1. SnSi4C5 (space group I-4m2, #119), under biaxial strain of +3% in the (100) plane, other dimensions fixed: GFN1-xTB (tight binding) conduction-band effective mass 0.46 m_0
2. Ta2SiGe (space group Immm, #71): PET-OMAD-S (machine-learned potential) lowest optical phonon frequency at Γ (imaginary shown as negative) -92.88 cm-1
3. CaSO4 (space group F-43m, #216), uniaxially strained by +2% along [111]: PBE elastic strain energy 0.718 meV per atom, stress along the uniaxial loading direction (positive for tension) 0.525 GPa
4. Au2Cu2In3Sn (space group Pmm2, #25), under biaxial strain of +1% in the (001) plane, other dimensions fixed: PBE average nearest-neighbor distance 2.755 Å, shortest Cu–X distance (X in the first shell) 2.583 Å, longest Cu bond length in the first coordination shell 2.916 Å
5. HfPt3S7Se (space group P3m1), at 4.5 GPa: PBE+D3(BJ) V/N 17.5 A^3/atom
6. Cu4ClI3 (space group Cm), at 1 GPa: PET-OMat-S+D3(BJ) (machine-learned potential) V/N 24.0 A^3/atom
7. MnP-type PtGe (space group Pnma, #62), under biaxial strain of +1% in the (001) plane, other dimensions fixed: PBEsol calculated VBM–CBM gap 0.00 eV [experiment: unstrained PtGe (B31, Pnma): band gap = 0 eV (a metal, no gap)]
8. InGaAl2Sb4 (space group P-4m2, #115): PBE c33 69.21 GPa, c44 32.61 GPa
9. ZrSeTe, two-dimensional structure, at the lattice parameters of TiSeTe: HSE06 (remark: doubtful: this k-mesh is coarse for a metal) work function Φ 4.65 eV
10. Ba2Co3O5 (space group Immm, #71): PBE+U net spin moment 0.00 μB per atom
11. B1 ScP: PBEsol mean density of states in a window of roughly ±0.2 eV centred on E_F 0.133 states/eV per atom
12. SbBN2 (space group Pmmn), at 4.5 GPa: LDA calculated VBM–CBM gap 0.00 eV
13. PdPtGeSi (space group Pm, #6), at a pressure of 7.5 GPa: PET-OMAD-S (machine-learned potential) V/N 14.7 A^3/atom
14. Mo2Co2Ni (space group I4/mmm, #139): PBEsol net spin moment 0.54 μB per atom
15. AlB4N5 (space group R3m): GFN1-xTB (tight binding) (remark: without LO-TO splitting) maximum zone-center phonon frequency (no LO-TO splitting) 1129 cm-1
16. Ti3HfCP3 (space group R3m, #160): PBE V/N 14.7 A^3/atom
17. GaAlAsSb (space group R3m, #160): PBE bulk elastic modulus 52 GPa
18. BiMnS3 (space group C2/m), +2.25% biaxial strain in the (010) plane, other dimensions held: rev-vdW-DF2 conduction-band effective mass 0.63 m_0
19. C, two-dimensional structure, uniaxial strain of -1% in the sheet plane, transverse to the shortest primitive vector: rSCAN (remark: doubtful: the k-mesh, or the interpolation on it, may be too coarse) elastic strain energy 2.518 meV per atom, σ_2D (uniaxial, tensile positive) -3.226 N/m
20. Ru2Rh (space group C2/c, #15), uniaxially strained by -1.2% along [001]: rVV10 mean density of states in a window of roughly ±0.2 eV centred on E_F 0.894 states/eV per atom
21. MnTiO3 (space group Imma, #74): PBEsol (remark: not the ground state; doubtful: the gap is so narrow that the bands may be inverted) conduction-band effective mass 0.82 m_0
22. Sr2Mn2O5 (space group Pbam, #55), AFM, alternating (100) planes: PBEsol+U V/N 12.6 A^3/atom [experiment: Sr2Mn2O5 (Pbam): volume = 12.58 Å³/atom (diffraction)]
23. NiFe (space group Pm-3m, #221): MEAM (force field) E − E(CuPt-type) 19.59 meV per atom
24. YCo5 (space group P6/mmm): PBEsol cell parameter a 4.834 Å, cell parameter along the c axis 3.894 Å, crystal density 8.083 g/cm3, average nearest-neighbor distance 2.461 Å [experiment: a = 4.93, c = 3.96 Å, density = 7.69 g/cm³ (approximate)]
25. ScNiSb (space group F-43m, #216), at the lattice parameters of YNiSb: PBEsol (remark: doubtful: the gap is so narrow that the bands may be inverted) m_h* (harmonic average over directions) 0.311 m_0
26. CoPtAl2 (space group P4/mmm, #123), at the lattice parameters of CoNiAl2: LDA calculated VBM–CBM gap 0.00 eV
27. KNbSe2 (space group P63/mmc), -2% biaxial strain in the (0001) plane: PBE V/N 22.6 A^3/atom [experiment: unstrained KNbSe2 (P63/mmc): volume = 22.34 Å³/atom (diffraction)]
28. TiWO5 (space group Pm, #6), uniaxially strained by -1.2% along [001]: PBEsol longest W bond length in the first coordination shell 2.117 Å, strain averaged over the two transverse directions 0.189 %
29. Y2PTe2S (space group P-3m1), at 8 GPa: PBE V/N 22.2 A^3/atom
30. Si9C (space group Imm2, #44), +6.75% [001]/[010] shear strain: GFN1-xTB (tight binding) elastic strain energy 18.66 meV per atom, shear stress component 4.538 GPa
31. rhombohedral In2O3, uniaxially strained by -3% along [0001]: PBEsol cell parameter a 5.551 Å, cell parameter along the c axis 14.08 Å, crystal density 7.360 g/cm3, average nearest-neighbor distance 2.123 Å, shortest In–X distance (X in the first shell) 2.123 Å, longest In bond length in the first coordination shell 2.250 Å [experiment: unstrained In2O3 (R-3c): a = 5.483, c = 14.493 Å (powder XRD); unstrained In2O3 (corundum type, R-3c): density = 7.31 g/cm³ (calculated from cell)]
32. Fe2Rh3B2C2 (space group P6_3/mmc, #194): PBE net spin moment 0.00 μB per atom